* NaRhGe (space group I4/mmm): r2SCAN average volume per atom 19.5 Å^3/atom
* monoclinic Li2Mn3O(BO3)2 (space group Cc): r2SCAN average volume per atom 10.5 Å^3/atom
* monoclinic Lu2O2(SO4) (lutetium oxysulphate) (space group C2/c): PBE average volume per atom 11.6 Å^3/atom
* monoclinic LaN2 (space group C2/c): PBE average volume per atom 14.8 Å^3/atom
* rhombohedral Li3NiF5 (space group R3m): r2SCAN+U average volume per atom 10.0 Å^3/atom
* monoclinic LiBaFeSe3 (space group C2/m): HSE06 average volume per atom 26.2 Å^3/atom
* β-SbO2 (space group C2/c): r2SCANh average volume per atom 13.1 Å^3/atom [measured: volume = 12.66 Å³/atom (diffraction)]
* RbLiCu2S3 (space group P42/mmc): r2SCAN average volume per atom 19.9 Å^3/atom
* Cu3TeS3Br (space group R3m): r2SCAN+rVV10 average volume per atom 20.2 Å^3/atom
* Ba2LaBiO6 (space group I4/m): r2SCAN average volume per atom 17.0 Å^3/atom
* TiIBr2 (space group Cmcm): r2SCAN+U+rVV10 average volume per atom 30.9 Å^3/atom
* orthorhombic VNi2B4 (space group Immm): r2SCAN average volume per atom 7.9 Å^3/atom
* trigonal CuMnSeI (space group P3m1): r2SCAN+rVV10 average volume per atom 25.4 Å^3/atom
* Tl2Mn2OF5 (space group I4mm): r2SCAN+U average volume per atom 14.3 Å^3/atom
* Ba2HgPb (space group Fm-3m): r2SCAN average volume per atom 38.3 Å^3/atom
* cubic Na3Li (space group Pm-3n): r2SCAN average volume per atom 33.6 Å^3/atom